Computed values

DFT-LDA run on LiAgCl2 in I41/amd finished: density = 4.345 g/cm³, mean distance to the nearest neighbour = 2.499 Å, lattice constant a = 5.209 Å, lattice constant c = 10.46 Å, mean distance from the Cl site to its first shell of neighbours = 2.463 Å
GGA-PBE run on LiGaF4 in R-3m finished: density = 4.006 g/cm³, mean distance to the nearest neighbour = 2.018 Å, lattice constant a = 3.693 Å, lattice constant c = 16.07 Å, mean distance from the Ga site to its 8 nearest neighbours = 2.103 Å
GGA-PBEsol run on AlGaAs2 in P1 finished: density = 4.452 g/cm³, mean distance to the nearest neighbour = 2.458 Å, lattice constant a = 7.724 Å, lattice constant b = 7.726 Å, lattice constant c = 8.020 Å
GGA-PBE run on δ-NbH2 finished: density = 6.646 g/cm³, mean distance to the nearest neighbour = 1.975 Å, lattice constant a = 4.561 Å, mean distance from the Nb site to its 8 nearest neighbours = 1.975 Å; vs observed: a = 4.563 Å (fluorite type)
GGA-PBE run on La in Fm-3m, at p = 8 GPa finished: density = 7.736 g/cm³; vs observed: La (α, P63/mmc) at ambient pressure: density = 6.19 g/cm³
GGA-PBEsol run on MnFeGa in P63/mmc finished: density = 8.153 g/cm³, mean distance to the nearest neighbour = 2.419 Å, lattice constant a = 4.116 Å, lattice constant c = 5.011 Å, mean distance from the Ga site to its 11 nearest neighbours = 2.569 Å
GGA-PBE run on TiNbO4 in P-4m2 finished: density = 5.386 g/cm³, mean distance to the nearest neighbour = 1.961 Å, lattice constant a = 3.476 Å, lattice constant c = 5.227 Å, mean distance from the Ti site to its 4 nearest neighbours = 1.966 Å
r²SCAN run on BaPd2Bi2 in P4/mmm finished: density = 9.175 g/cm³, mean distance to the nearest neighbour = 2.976 Å, lattice constant a = 4.644 Å, lattice constant c = 6.447 Å, mean distance from the Bi site to its 5 nearest neighbours = 2.866 Å
GGA-PBE run on InGa2AlO6 in R3 finished: density = 6.009 g/cm³, mean distance to the nearest neighbour = 1.953 Å, lattice constant a = 5.143 Å, lattice constant c = 13.65 Å, mean distance from the In site to its 6 nearest neighbours = 2.198 Å
r²SCAN run on In2O3 in Pnma finished: density = 7.755 g/cm³, mean distance to the nearest neighbour = 2.139 Å, lattice constant a = 5.730 Å, lattice constant b = 3.165 Å, lattice constant c = 13.11 Å, shortest distance from In to another atom = 2.093 Å; vs observed: In2O3 (Ia-3): density = 7.2 g/cm³
GGA-PBEsol run on Ni2AuPb in Fm-3m finished: density = 14.43 g/cm³, mean distance to the nearest neighbour = 2.691 Å, lattice constant a = 6.215 Å, mean distance from the Pb site to its 8 nearest neighbours = 2.691 Å
GGA-PBE run on NiHI in P63/mmc finished: density = 5.683 g/cm³, mean distance to the nearest neighbour = 1.924 Å, lattice constant a = 4.422 Å, lattice constant c = 6.440 Å, mean distance from the Ni site to its 2 nearest neighbours = 1.610 Å
GGA-PBEsol run on anti-Ruddlesden–Popper Ca4As2O finished: density = 3.488 g/cm³, mean distance to the nearest neighbour = 2.551 Å, lattice constant a = 4.509 Å, lattice constant c = 15.28 Å, mean distance from the Ca site to its 2 nearest neighbours = 2.514 Å; vs observed: a = 4.537 Å
r²SCAN run on CuAlSSe in Pmm2 finished: density = 4.216 g/cm³, mean distance to the nearest neighbour = 2.309 Å, lattice constant a = 3.768 Å, lattice constant b = 3.842 Å, lattice constant c = 5.485 Å, mean distance from the Al site to its 4 nearest neighbours = 2.342 Å
r²SCAN run on Y2HfSiO7 in Cm finished: density = 5.162 g/cm³, mean distance to the nearest neighbour = 1.850 Å, lattice constant a = 6.809 Å, lattice constant b = 9.235 Å, lattice constant c = 5.175 Å, β of the conventional cell = 101.1 °
GGA-PBEsol run on TiGe in F-43m finished: density = 4.185 g/cm³, mean distance to the nearest neighbour = 2.495 Å, lattice constant a = 5.761 Å, mean distance from the Ti site to its 4 nearest neighbours = 2.495 Å; vs observed: TiGe (orthorhombic, Pmm2): density = 5.86 g/cm³